First-principles data

## NiNbTe₂ (Pmna, No. 53)
r2SCAN results
atomic volume: 23.8 Å³/atom

## BeB2S4 (I-4)
DD-RSH-CAM results
theoretical DD-RSH-CAM minimum direct gap minus fundamental gap: 0.00 eV

## CrVO(PO4) (C2/c), transition: Néel
r2SCAN+rVV10 fit to orders results
paramagnetic Curie temperature θp by total-energy mapping of magnetic orders: -1023 K
magnon bandwidth from energy mapping: 144 meV
spin-wave velocity vsw from exchange constants fitted to different magnetic orders: 31.9 km/s

## Rb2Se (P-62m)
r2SCAN+rVV10 results
atomic volume: 37.8 Å³/atom
measured: Rb2Se (Fm-3m): volume 42.97 Å³/atom (diffraction)

## CsBaCl3 (Pnma), gap: HSE06
the Bethe-Salpeter equation (on r2SCAN's bands) results
lowest singlet exciton binding energy from the Bethe–Salpeter equation: 1.269 eV
first bright exciton energy above S1: 227 meV
total oscillator strength f_tot of the first bright exciton: 0.39 per nm³
polarization-maximized oscillator strength of the lowest bright excitonic transition: 1.2 per nm³
singlet–triplet exchange splitting of the lowest exciton: 83.9 meV

## Sr₂NiMnO₆ (R-3m, No. 166)
r2SCAN results
theoretical smallest valence-to-conduction band separation at the same k-point: 0.51 eV

## titanite-type CaAlTaO₅
PBE results
density: 5.24 g cm⁻³
decomposition energy ΔEd (compound minus competing phases): -6 meV/atom
cohesive energy (E_coh): 6.67 eV/atom

## IrF₃ (R-3c, No. 167)
PBE results
theoretical smallest valence-to-conduction band separation at the same k-point: 1.14 eV

## LaCu₂ (P6/mmm, No. 191)
PBE results
formation energy per atom: -0.22 eV/atom

## antiperovskite Sc3InB (Pm-3m)
r2SCAN results
modulus of elasticity in shear: 61 GPa
E-modulus: 146 GPa

## CsSnI₃ (R-3, No. 148)
HSE06 results
atomic volume: 56.0 Å³/atom
measured: CsSnI3 (Pnma): volume 43.59 Å³/atom (300 K, diffraction)

## β-BaB₄O₇
r2SCAN results
total magnetic moment per atom: 0.00 Bohr magnetons per atom

## VCl₄ (P2₁/c, No. 14)
r2SCAN+U results
formation energy per atom: -1.23 eV/atom

## SrTiGeO5 (C2/c)
r2SCAN results
density: 4.69 g cm⁻³
cohesive energy (E_coh): 5.93 eV/atom

## CoFeO(AsO₄) (C2/c, No. 15)
HSE06 results
theoretical smallest valence-to-conduction band separation at the same k-point: 2.94 eV
density: 4.72 g cm⁻³

## Eu2Ta2O7Cl2 (C2/m)
r2SCAN results
formation energy per atom: -3.03 eV/atom

## Rb₂MnF₅ (P4/mmm, No. 123)
r2SCAN+U fit to orders results
paramagnetic Curie temperature θp by total-energy mapping of magnetic orders: -170 K
measured: Curie-Weiss temperature -400 K (magnetic susceptibility)

## NaMnF₄ (P2₁/c, No. 14)
a test of r2SCAN+U+rVV10's magnetic order (no splitting calculated) results
average altermagnetic splitting ⟨ΔE⟩ from HSE06: 0.000 eV

## Li₂MnVO₄ (P2/m, No. 10), double counting: following, kelvin: 600
PBEsol+DMFT at 600 K, paramagnetic results
paramagnetic bandgap Eg calculated with DMFT: 0.8 eV
largest persistent on-site moment along one axis in the paramagnetic DMFT solution: 4.8 μ_B
max. local √⟨m_z²⟩ (DMFT): 4.78 μ_B

## BaGe₂S₅ (P31m, No. 157)
r2SCANh results
atomic volume: 24.8 Å³/atom
measured: BaGe2S5 (Fd-3m): volume 25.84 Å³/atom (diffraction)

## ThCCl (C2/m)
r2SCAN+rVV10 results
formation energy per atom: -1.49 eV/atom

## Be2SiO4 (Imma)
r2SCAN results
total magnetic moment per atom: 0.00 Bohr magnetons per atom

## K2SnBr6 (R3)
r2SCAN+rVV10 results
theoretical smallest valence-to-conduction band separation at the same k-point: 2.44 eV

## MnPt₆Cu (Fm-3m, No. 225)
r2SCAN results
Js: 0.00 T
magnitude of the spin polarization at the Fermi level: 0.0 %

## Rb₂SbCl₆ (P4/mmm, No. 123)
HSEsol results
theoretical VBM–CBM gap: 0.69 eV

## CaRh2Zn3 (P6/mmm)
r2SCAN results
density: 7.24 g cm⁻³
decomposition energy ΔEd (compound minus competing phases): -27 meV/atom
cohesive energy (E_coh): 3.38 eV/atom
total DOS at the Fermi energy: 0.33 per eV per atom

## RbCaCl3 (P4/mmm)
r2SCAN+rVV10 results
formation energy per atom: -2.56 eV/atom

## A-site ordered spinel LiGaCr₄O₈
spin-polarised G0W0 from r2SCAN (with PBEsol+U's spin-orbit coupling added) results
exchange splitting of the conduction band edge from G0W0 on top of r2SCAN including spin-orbit coupling: 0.00 eV
r2SCAN+G0W0 band gap with SOC: 3.85 eV
spin-orbit-corrected offset of the lowest empty d level above EC in single-shot GW starting from r2SCAN: 0.00 eV

## Rb₂KFeF₅ (P4/nmm, No. 129)
r2SCAN+U results
highest magnetic moment on any atom: 3.44 μ_B
Js: 0.00 T
E(lowest non-FM order) − E(FM): -29 meV per magnetic atom

## RbCuBr3 (Pbcn)
r2SCAN results
total magnetic moment per atom: 0.00 Bohr magnetons per atom

## Ba2AlUO6 (Fm-3m)
r2SCAN results
highest magnetic moment on any atom: 0.88 μ_B
Js: 0.00 T
E(lowest non-FM order) − E(FM): 0.0 meV per magnetic atom

## BaSmMn₂O₅ (P4/nmm, No. 129)
HSE06 results
remark: 4f moments left out
highest magnetic moment on any atom: 3.93 μ_B
Js: 0.00 T